{"compound": "Cd2 Cl2 P1", "space_group": "C2/m, No. 12", "method": "MACE-MPA-0 (machine-learned potential)", "remark": "doubtful: it relaxed to a cell whose proportions differ from the given one's by over 8%", "cell volume per atom [A^3/atom]": 26, "measured": "Cd2 Cl2 P1 (P21/c): volume 23.90 Å³/atom (diffraction)"}
{"compound": "B1 PbTe", "system": "+1.2% [111] uniaxial strain", "method": "r2SCAN+rVV10", "cell volume per atom [A^3/atom]": 34, "measured": "unstrained PbTe (Fm-3m): volume 33.73 Å³/atom (diffraction)"}
{"compound": "ordered CdS0.4Te0.6", "space_group": "I-4m2, No. 119", "method": "WC", "cell volume per atom [A^3/atom]": 30}
{"compound": "Fe1 Ni2 Te4", "space_group": "C2/m, No. 12", "system": "at p = 2.5 GPa", "method": "PET-OMat-S (machine-learned potential)", "cell volume per atom [A^3/atom]": 19}
{"compound": "CsAuZnSe2", "space_group": "Cmme", "method": "rev-vdW-DF2", "cell volume per atom [A^3/atom]": 29}
{"compound": "Be1 Cs2 O2", "space_group": "I4/mmm, No. 139", "method": "MACE-MPA-0 (machine-learned potential)", "cell volume per atom [A^3/atom]": 26}
{"compound": "Au1 Ga1 Hf1", "space_group": "P-6m2, No. 187", "method": "DFT (PBEsol)", "remark": "doubtful: the cell's symmetry or starting geometry may have kept it from a lower structure", "cell volume per atom [A^3/atom]": 17}
{"compound": "zinc blende HgSe", "system": "-1% (111) biaxial strain", "method": "MS1", "cell volume per atom [A^3/atom]": 29, "measured": "unstrained HgSe (F-43m): volume 28.15 Å³/atom (diffraction)"}
{"compound": "InNi2Si2", "space_group": "I4/mmm", "method": "TM", "cell volume per atom [A^3/atom]": 14}
{"compound": "As1 Au2 Cu1 Se4", "space_group": "I-42m, No. 121", "method": "r2SCAN meta-GGA", "cell volume per atom [A^3/atom]": 24}
{"compound": "Ag1 Co1 S1 Se1", "space_group": "Cm, No. 8", "method": "HSE06 hybrid DFT", "cell volume per atom [A^3/atom]": 19}
{"compound": "TiTaWAg", "space_group": "P4mm", "method": "DFT (PBEsol)", "cell volume per atom [A^3/atom]": 17}
{"compound": "ScCo2Sn", "space_group": "Fm-3m", "system": "at 10 GPa", "method": "OFR2", "cell volume per atom [A^3/atom]": 14, "measured": "ScCo2Sn (Fm-3m) at ambient pressure: volume 14.81 Å³/atom (diffraction)"}
{"compound": "ordered ScSi0.5Ge0.5Se3", "space_group": "R3, No. 146", "system": "-4.5% (0001) biaxial strain", "method": "r2SCAN+D3(BJ)", "cell volume per atom [A^3/atom]": 23}
{"compound": "Zr2Sn", "space_group": "P63/mmc", "method": "WC", "cell volume per atom [A^3/atom]": 22}
{"compound": "ordered Cd0.6Hg0.4Se0.2Te0.8", "space_group": "R3m, No. 160", "method": "HSE06 hybrid DFT", "cell volume per atom [A^3/atom]": 34}
{"compound": "Cd1 Gd1 Ge2 Pt1", "space_group": "I-4m2, No. 119", "method": "DFT (PBEsol)", "cell volume per atom [A^3/atom]": 19}
{"compound": "K2MgGeO4", "space_group": "I-4", "method": "r2SCAN+D3(BJ)-ATM", "cell volume per atom [A^3/atom]": 15}
{"compound": "Ag5 Pd1", "space_group": "R32, No. 155", "method": "DFT (PBEsol)", "cell volume per atom [A^3/atom]": 16}
{"compound": "In1 Lu1 O8 V2", "space_group": "I-4, No. 82", "method": "DFT (PBEsol)", "cell volume per atom [A^3/atom]": 11}
{"compound": "Mo2 Rh1 Ti3", "space_group": "P4/mmm, No. 123", "method": "r2SCAN meta-GGA", "cell volume per atom [A^3/atom]": 15}
{"compound": "Li1 N1 Sr1", "space_group": "P4_2/mmc, No. 131", "method": "PET-MAD-S 1.6 (machine-learned potential)", "cell volume per atom [A^3/atom]": 18}
{"compound": "Nb6PtGa", "space_group": "Pm-3", "method": "r2SCAN+SOC", "cell volume per atom [A^3/atom]": 17}
{"compound": "Ba1 Fe1 O6 Se1", "space_group": "P312, No. 149", "method": "DFT (PBEsol)", "cell volume per atom [A^3/atom]": 13}